Task: estimate the r2SCAN result for Ga5Ta2 (P4/mbm).
Answer: atomic volume 17 Å3/atom

Q: What does r2SCAN give for magnesioferrite (Fe2MgO4)?
A: The atomic volume is 11 Å3/atom.
When it is measured, the volume is 10.43 Å³/atom (diffraction).